Simulation summary

According to HSE06, a two-dimensional (2D) nanosheet of PtS₂ in P3̄m1, No. 164 (1-layer) has an E_vac − E_CBM of 4.31 eV.

According to LDA, CeB₆ in Pm3̄m, No. 221 (remark: doubtful) has an electronic DOS in a window of about ±0.2 eV centered on the Fermi energy of 0.750 states/eV per atom and a DOS spin polarization near EF of 53.11 %.

At the PBE level, a (101̄0)-oriented SnLa₂ surface in P6₃/mmc, No. 194 (9.8 Å slab) shows a γ_surf of 0.82 J/m^2.

At the PBE level, Ti2N2S in Cmc21 (remark: doubtful) shows a hole effective mass (harmonic mean over directions) of 1.430 m0.

According to r2SCAN, Sb substituting for Ge (site 1 of 2) in SnGe2SiO8 in Imm2 (1 in 6) has a substitutional energy of 2.64 eV.

According to PBE, a (112̄0)-oriented GaAgSeTe surface in P3m1, No. 156 (3.8 Å slab) (remark: doubtful: the cells may differ in a second way, such as a distortion that only some of them made, so their differences needn't come from the stated change) has an E_vac − E_CBM of 3.92 eV.

At the PBE level, a (110)-oriented NaCl-type InSe surface (8.4 Å slab) shows an electronic DOS in a window of about ±0.2 eV centered on the Fermi energy of 0.202 states/eV per atom.

According to LDA, alpha-SnO in P4/nmm, No. 129 has a volume of 17.0 Å³ per atom. Experimentally, it has a volume of 17.46 Å³/atom (diffraction).

According to PBEsol, B₄SbP₃ in P4̄3m, No. 215 (remark: doubtful: it includes the strain energy of another functional's geometry) has an energy of mixing ΔE_mix (reference states: BP and BSb, both in space group F4̄3m) of 112.3 meV per atom.

According to PBEsol, a neutral aluminum self-interstitial in alpha-AlF₃ (F-rich limit, 32-atom supercell) has an energy of formation of 20.94 eV.

At the LDA level, Nb substituting for Zr in C15 ZrZn2 in Fd-3m (1 in 8) (remark: doubtful: it includes the strain energy of another functional's geometry) shows a substitutional energy of 0.47 eV.

According to HSE06, a (112̄0)-oriented film of CrNaSe₂ (approximately 8 Å thick, indexed in the unit cell of the ordered structure) has a magnetic moment of 0.75 μB per atom.